## rhombohedral Al1 Cr1 H6 (#148)
BEEF-vdW results
mean atomic volume: 9.1 Å3/atom

## tetragonal Ag1 Ga1 Sn2 (#123)
r2SCAN results
mean atomic volume: 22.4 Å3/atom

## trigonal Si3 Sn1 (#156), uniaxial strain ε = -3% along [0001]
PET-OMat-S (machine-learned potential) results
mean atomic volume: 23.5 Å3/atom

## triclinic As4 Mn1 (#2)
PBEsol results
mean atomic volume: 17.7 Å3/atom

## tetragonal Al5 Cu1 Ru4 (#123)
r2SCAN results
mean atomic volume: 13.2 Å3/atom

## tetragonal Ni3 Sb1 (#139)
PBEsol results
mean atomic volume: 12.4 Å3/atom
experimental value: Ni3 Sb1 (Pmmn): volume = 13.02 Å³/atom (diffraction)

## Nb2V3Fe (R-3m)
r2SCAN results
mean atomic volume: 14.5 Å3/atom

## trigonal Cd3 Hg3 S2 Se4 (#156)
PBEsol results
mean atomic volume: 27.3 Å3/atom

## trigonal Lu1 O6 Sb1 Sn1 (#149)
PBEsol results
mean atomic volume: 12.7 Å3/atom

## monoclinic Mo3 Nb1 V2 (#12)
PBEsol results
mean atomic volume: 14.8 Å3/atom

## tetragonal Ag2 Ti1 (#129)
LDA results
mean atomic volume: 16.0 Å3/atom

## trigonal Hf1 N3 Sc2 (#164)
PBEsol results
mean atomic volume: 11.2 Å3/atom

## orthorhombic B4 Ta3 (#71)
GAM results
mean atomic volume: 10.0 Å3/atom
experimental value: volume = 10.30 Å³/atom (diffraction)

## orthorhombic Al2 Cu2 Mg1 Ni1 Zr3 (#38)
r2SCAN results
mean atomic volume: 16.8 Å3/atom

## tetragonal Al1 Nb2 W3 (#123)
TPSS results
mean atomic volume: 16.3 Å3/atom

## trigonal Al2 Mg2 S3 Te2 (#164)
MACE-MPA-0+D3(BJ) (machine-learned potential) results
mean atomic volume: 23.8 Å3/atom

## Al4CO4 (Cmc21), +1% uniaxial strain along [010]
r2SCAN+D3(BJ)-ATM results
mean atomic volume: 12.4 Å3/atom
experimental value: unstrained Al4CO4 (Cmc21): volume = 12.46 Å³/atom (diffraction)

## orthorhombic Ir1 Pt1 (#59)
PET-OMAD-S (machine-learned potential) results
mean atomic volume: 14.5 Å3/atom

## rhombohedral Bi2 Hf3 (#166)
PBEsol results
mean atomic volume: 24.3 Å3/atom

## Fe2P-type Pd2Ge
PET-OMAD-S (machine-learned potential) results
mean atomic volume: 14.7 Å3/atom

## trigonal S5 Se1 Sn3 (#156), +0.75% biaxial strain parallel to (0001)
rVV10 results
mean atomic volume: 24.3 Å3/atom

## zinc-blende ZnSe (#216)
r2SCAN results
mean atomic volume: 22.7 Å3/atom
experimental value: volume = 22.55 Å³/atom (diffraction)

## cubic Cs2 I6 K1 Mo1 (#225)
MACE-MPA-0 (machine-learned potential) results
mean atomic volume: 47.6 Å3/atom

## CsFeF6 (R-3m)
MACE-MPA-0+D3(BJ) (machine-learned potential) results
remark: doubtful: it relaxed to a cell whose proportions differ from the given one's by over 8%
mean atomic volume: 18.9 Å3/atom